Crystal  Space group  Theory  Remark  Bulk modulus B [GPa]  lab value
NbV5Ni2  P-4m2, no. 115  DFT-PBEsol  -  212  -
RbKLiAs  P2_1/m, no. 11  MACE-MPA-0 (machine-learned potential)  -  15  -
CaPt2Ga2  P4/nmm, no. 129  DFT-PBEsol  -  120  -
Ta2NbW13  Amm2, no. 38  MACE-MPA-0 (machine-learned potential)  -  347  -
BaMnIn3  Pm-3m, no. 221  hybrid DFT (HSE06)  doubtful  9  -
Sr3MgPd3  Cmcm, no. 63  DFT (r2SCAN)  -  46  -
Ti4N  Pm-3m, no. 221  DFT-PBEsol  -  171  -
WMo2AlN4  P3m1, no. 156  MACE-MPA-0 (machine-learned potential)  -  216  -
Mo3Ag  Cmmm  DFT-PBEsol  -  223  -
Mg3RhCu2In3  P-62m, no. 189  DFT-PBEsol  -  73  -
Mg3ZrCu4  R-3m, no. 166  DFT-PBEsol  -  89  -
Ru2Ni2Cu  I4/mmm, no. 139  PET-OMat-S (machine-learned potential)  -  214  -
Hf2ZrTaS8  C2/m, no. 12  rVV10  -  42  -
MnPd2Pt2Zn3  Pmmm  PET-OMat-S (machine-learned potential)  -  151  -
Sc2RuSn  P4/mmm, no. 123  MACE-MPA-0 (machine-learned potential)  -  77  -
Na2In2AsP  P-1, no. 2  hybrid DFT (HSE06)  -  33  -
KIrSe2  R-3m  DFT-PBEsol  -  61  -
stannite Zn2CuGaS4  -  PET-MAD-S 1.6+D3(BJ) (machine-learned potential)  -  79  -
nickel aluminate spinel  -  rigid-ion Morse (force field)  -  223  -
Ba2Sr2P2O  I4/mmm, no. 139  SevenNet-l3i5 (machine-learned potential)  -  45  -
RhAu2Zn3  P4/mmm  DFT-PBEsol  -  156  -
Ti4FePd3  P4/mmm  PET-OMat-S (machine-learned potential)  -  152  -
germanium nitride  I-43d, no. 220  DFT-PBEsol  -  190  Ge3N4 (Fd-3m): bulk modulus 322 GPa (laser ultrasonics)
Sc2GeS  R-3m, no. 166  DFT-PBEsol  -  90  -
YFe2GeP  I4mm, no. 107  SevenNet-0 (machine-learned potential)  -  116  -
Sc6NiGa5  Cmmm  DFT-PBEsol  -  91  -
ThOI2  R3m, no. 160  MACE-MPA-0+D3(BJ) (machine-learned potential)  -  49  -
CuAgZnBr4  P222, no. 16  DFT (r2SCAN)  -  22  -
SrCu3  P6_3/mmc, no. 194  PET-MAD-S 1.6 (machine-learned potential)  -  60  -
WTi3O8  Immm, no. 71  DFT-PBEsol  doubtful  234  -
Ta2Nb7  C2/m, no. 12  PET-OMAD-S (machine-learned potential)  -  153  -
Pd3PtO2Cl4  C2/m, no. 12  MACE-MPA-0 (machine-learned potential)  -  26  -